Within DFT (PBE), the (110) surface of tetragonal RbKBrI (P4/mmm) (14.1 Å thin film) is found to have an E_vac − E_CBM of 1.8 eV.
Within DFT (PBEsol), the (11-20) surface of rhombohedral CdZnO2 (R3m) (6.7 Å thin film) is found to have an E_vac − E_CBM of 4.9 eV.
Within HSE06@PBE, a two-dimensional crystal of monoclinic Ga2SeS (C2/m) (1-layer slab) is found to have an E_vac − E_CBM of 3.5 eV.
The (11-20) surface of trigonal SnGeSi (P3m1) (H-terminated 8.3 Å slab) was studied in optB86b-vdW, where its E_vac − E_CBM equals 3.7 eV.
Within SCAN, the (110) surface of zinc-blende SiGe (H-terminated 11.9 Å slab) is found to have an E_vac − E_CBM of 3.4 eV.
Within DFT-LDA, the (11-20) surface of In2NP (R3m) (7.6 Å film) is found to have an E_vac − E_CBM of 4.7 eV.
Within DFT (PBE), the (11-20) surface of rhombohedral In4AlAs5 (R3m) (6.5 Å thin film) is found to have an E_vac − E_CBM of 4.5 eV.
The (11-20) surface of trigonal Cd2SeTe (P3m1) (6.8 Å thin film) was studied in HSE06 hybrid DFT, where its E_vac − E_CBM equals 3.7 eV.
The (110) surface of zinc-blende BeS (F-43m) (20.7 Å thin film) was studied in r2SCAN meta-GGA, where its E_vac − E_CBM equals 3.4 eV.
A two-dimensional crystal of MnNiCl4 was studied in r2SCAN meta-GGA, where its E_vac − E_CBM equals 5.0 eV.
The (11-20) surface of trigonal InGa2AlSb4 (P3m1) (6.6 Å thin film) was studied in DFT-LDA, where its E_vac − E_CBM equals 4.6 eV.
The (11-20) surface of trigonal SnGe2SeTe2 (P3m1) (8.3 Å thin film) was studied in DFT-LDA, where its E_vac − E_CBM equals 4.3 eV.
Within DFT (PBE), the (001) surface of trirutile MgTa2O6 (9.3 Å thin film) is found to have an E_vac − E_CBM of 4.9 eV.
The (11-20) surface of Ga2CS (R3m) (7.0 Å film) was studied in PW91, where its E_vac − E_CBM equals 4.3 eV.
Within DFT (PBE), the (11-20) surface of rhombohedral AuInSe2 (R3m) (6.5 Å thin film) is found to have an E_vac − E_CBM of 4.4 eV.
A (010) film of Si2N2O (about 8 Å thick) was studied in HSE06@PBE, where its E_vac − E_CBM equals 3.0 eV.
A (110) slab of HgTe (~12 Å thick, outermost Te replaced by Se) was studied in DFT (PBEsol), where its E_vac − E_CBM equals 4.9 eV.
Within HSE06 hybrid DFT, a sheet of alpha-GeSe (Pnma) (3 layers) is found to have an E_vac − E_CBM of 3.4 eV. Measurements on GeSe (Pnma) find an electron affinity of 4.27 eV (ionisation energy less the band gap).
Within DFT (PBEsol), the (11-20) surface of trigonal PbSi3C4 (P3m1) (6.5 Å thin film) is found to have an E_vac − E_CBM of 4.1 eV.
Within PBE+D3(BJ), the (010) surface of monoclinic Ga2AsP (Cm) (11.7 Å thin film) is found to have an E_vac − E_CBM of 3.9 eV.
Within DFT (PBEsol), the (11-20) surface of rhombohedral MgSnCS (R3m) (5.7 Å thin film) is found to have an E_vac − E_CBM of 3.4 eV.
A (100) slab of InGaO3 (ca. 13 Å thick, in the ordered crystal's own setting, outermost In sites occupied by Al) was studied in DFT (PBEsol), where its E_vac − E_CBM equals 4.6 eV.
The (100) surface of rutile SnO2 (12.1 Å thin film) was studied in DFT-LDA, where its E_vac − E_CBM equals 7.4 eV. Experimentally, SnO2 (P42/mnm) has an electron affinity of 4.8 eV.
A two-dimensional crystal of monoclinic MoSSe (Cm) (3 monolayers) was studied in r²SCAN+rVV10 (remark: doubtful), where its E_vac − E_CBM equals 4.4 eV.
Within HSE06@PBE, the (11-20) surface of rhombohedral Ge3Si (R3m) (H-terminated 6.0 Å slab) is found to have an E_vac − E_CBM of 3.0 eV.
Within DFT-LDA, a two-dimensional crystal of rhombohedral GeSb2Te4 (R3m) (1-layer slab) (remark: doubtful) is found to have an E_vac − E_CBM of 4.4 eV.
The (0001) surface of β-Si3N4 (7.3 Å thin film) was studied in SCAN, where its E_vac − E_CBM equals 3.7 eV. Experiment gives Si3N4 (amorphous) an electron affinity of 2 eV.
Within revPBE, the (111) surface of cubic Cs2SnCl6 (Fm-3m) (11.5 Å thin film) is found to have an E_vac − E_CBM of 3.9 eV.
Within optB86b-vdW, the (001) surface of tetragonal PbF2 (P41212) (6.0 Å thin film) is found to have an E_vac − E_CBM of 2.0 eV.
The (100) surface of beta-NaFeO2-type ZnGeN2 (8.3 Å thin film) was studied in optB88-vdW, where its E_vac − E_CBM equals 4.7 eV.
Within DFT (PBEsol), the (010) surface of orthorhombic GeSnO4 (Cmmm) (10.0 Å thin film) is found to have an E_vac − E_CBM of 6.8 eV.
Within HSE03, a two-dimensional crystal of monoclinic BiSbSeTe2 (P2/m) (2 monolayers) is found to have an E_vac − E_CBM of 4.5 eV.